Simulation summary

According to r²SCAN+rVV10, manganese(II) selenide [P-3m1] (-2% biaxial strain parallel to (0001)) has an a of 4.131 angstrom, a unit-cell parameter c of 6.443 angstrom, a mass per unit volume of 4.670 g/cm³, a mean nearest-neighbour (NN) spacing of 2.511 angstrom, a distance from manganese to the closest atom in its first coordination shell of 2.511 angstrom and a longest Mn bond length in the first coordination shell of 2.959 angstrom. In experiments on MnSe (P-3m1), a = 4.3 Å (film, 1 layer, low-temperature STM). In experiments on unstrained MnSe (Fm-3m), the density is 5.55 g/cm³ (288 K).
At the DFT-r2SCAN level, Zr6In2N [P4/mmm] ([110] axis strained uniaxially by -1%) shows an a of 4.476 angstrom, a unit-cell parameter c of 9.034 angstrom, a mass per unit volume of 7.258 g/cm³, a mean nearest-neighbour (NN) spacing of 2.657 angstrom, a distance from zirconium to the closest atom in its first coordination shell of 2.238 angstrom and a longest Zr bond length in the first coordination shell of 3.185 angstrom.